First-principles data

NS2 (space group Im-3) | HSE06+D3(BJ) | calculated VBM–CBM gap: 0.8 eV
tetragonal barium dioxide (space group I4/mmm) | DFT-HSE06 | calculated VBM–CBM gap: 3.8 eV
BeSe (space group P42/mnm), +2% uniaxial strain along [001], other dimensions held | DFT-r2SCAN | calculated VBM–CBM gap: 3.4 eV; vs expt.: unstrained BeSe (adamantine, F-43m): band gap 4.3 eV (300 K)
ordered YSc₀.₅Ga₀.₅N₂ (space group Pmmm) | DFT-HSE06 | calculated VBM–CBM gap: 1.5 eV
ordered Cd₀.₄Zn₀.₆S₀.₄Te₀.₆ (space group R3m) | DD-RSH-CAM | calculated VBM–CBM gap: 1.2 eV
ZrZnCu₄ (space group F4̄3m) | DFT-HSE06 | calculated VBM–CBM gap: 0.0 eV
BaAg₂SiS₄ (space group I222) | DFT-PBEsol | calculated VBM–CBM gap: 0.8 eV; vs expt.: BaAg2SiS4 (I-42m): band gap 2.2 eV (powder, diffuse reflectance)
antiperovskite Ca₃NBi | DFT-HSE06 | calculated VBM–CBM gap: 1.1 eV
Y₂Pt₃Cu (space group R3̄m), using the Y₂Ru₃Cu cell parameters | DFT-HSE06 | calculated VBM–CBM gap: 0.0 eV
SrPbSO₆ (space group P312) | DFT-HSE06 | calculated VBM–CBM gap: 3.1 eV
copper trifluoride (space group R3̄c) | PBEsol+DMFT | calculated VBM–CBM gap: 4.1 eV
MnPt (space group P4/mmm) | DFT-r2SCAN | calculated VBM–CBM gap: 0.0 eV; vs expt.: band gap 0 eV (metallic, no gap)